compound, space group, system, measured, method, remark, result
Si5C, I-4m2, +2.25% biaxial strain parallel to (001), -, r2SCAN, -, cell parameter a 3.659 Å; c 15.18 Å; volumetric mass density 2.490 g/cm^3; mean nearest-neighbour (NN) spacing 2.191 Å; shortest center-to-vertex distance in the Si coordination polyhedron 2.080 Å; largest Si–ligand distance in the first coordination shell 2.309 Å
WP (tungsten phosphide), I41md, -, WP (Pnma): volume 14.39 Å³/atom (diffraction), BEEF-vdW, -, volume per atom 14.7 Å³/atom
InGa3PAs3, Pmm2, -, -, PBEsol, -, lowest ω_opt(Γ) (< 0 if imaginary) 50.76 cm-1
RbKMgH4, I4mm, -, -, PBEsol, -, bulk modulus B0 22 GPa
hexagonal Al4SiC4, -, "[1-100] axis strained by +3%, remaining dimensions unchanged", "unstrained Al4SiC4 (hexagonal wurtzite-type Al4SiC4, P63mc): smallest direct gap 3.2 eV (phase modulated spectroscopic ellipsometry)", MS2, -, calculated min. direct gap 1.881 eV
GeSi2, I-4m2, "+2.4% uniaxial strain along [001], other dimensions held", -, r2SCAN, -, strain-induced change in total energy 5.534 meV per atom; longitudinal stress in uniaxial tension (+) or compression (−) 3.638 GPa
Cu3Au-type Mn3Ge, -, -, "Mn3Ge (phase not stated): band gap 0 eV (a metal, no gap)", LDA, -, calculated band gap 0.00 eV
W, Im-3m, +1.5% uniaxial strain along [110], unstrained W (Im-3m): resistivity 5.51 μΩ cm (wire-table value), PBEsol, -, intrinsic resistivity at 300 K 5.3 μΩ-cm
LaIrH6, R-3m, -2.4% biaxial strain parallel to (11-20), -, r2SCAN, -, low-frequency dielectric constant 24.1
Ba2AlO3Br, P4/nmm, -, -, r2SCAN, -, volume per atom 18.6 Å³/atom
Cu2Lu2STe3, C2, -, -, MACE-MPA-0 (machine-learned potential), -, volume per atom 25.3 Å³/atom
Au3Rh, Pm-3m, -, -, LDA (VWN), doubtful, N(E) within ~0.2 eV of EF 0.942 states/eV per atom
face-centered cubic gold, -, -1.5% [001] uniaxial strain, "unstrained Au (Fm-3m): plasma energy 9 eV, plasma energy 9.02 eV (Drude fit to measurements, epsilon infinity taken as 1), plasma energy 8.9 eV (Drude fit with constant interband permittivity)", r2SCAN+SOC, -, "N(E) within ~0.2 eV of EF 0.281 states/eV per atom; average electron speed at the Fermi level 13.57 10⁵ m/s; orientationally averaged unscreened plasma frequency 8.913 eV; intraband plasma frequency ωp (E ∥ ab) 8.929 eV; bare c-axis plasma frequency ωp,c 8.880 eV; product of resistivity and electron mean free path, averaged over directions 8.486 10⁻¹⁶ Ω m²"
Fe4ZnGa3Al4, Imm2, -, -, HSE06, -, N(E) within ~0.4 eV of EF 0.208 states/eV per atom
Ba2SnO4 (barium orthostannate), P21/m, -, -, HSE06, -, calculated band gap 4.43 eV
MgCaO2, Pmmn, lattice fixed to that of MgCdO2, -, LDA, -, calculated band gap 4.26 eV
chalcopyrite silver gallium sulfide, -, -, -, PBEsol, -, lowest ω_opt(Γ) (< 0 if imaginary) 34.93 cm-1
CV2, P-3m1, -, -, r2SCAN, -, N(E) within ~0.2 eV of EF 0.417 states/eV per atom
SnZrSSe3, P3m1, -, -, sX-LDA, -, calculated band gap 0.64 eV
YInS3, Pnma, -, -, r2SCAN, -, formation energy -1.56 eV atom⁻¹
CuS, F-43m, -, "CuS (P63/mmc): highest zone-centre phonon 475 cm⁻¹ (film, Raman spectroscopy)", rev-vdW-DF2, without LO-TO splitting, highest-frequency Γ mode without LO–TO splitting 272 cm-1
Sr3CaH8, I4/mmm, -, -, PBEsol, -, bulk modulus B0 40 GPa
La2Se3 (lanthanum(III) selenide), R-3c, -, -, r2SCAN, -, volume per atom 33.7 Å³/atom
MgLa2, Cmcm, -, -, HSE06, -, N(E) within ~0.2 eV of EF 1.006 states/eV per atom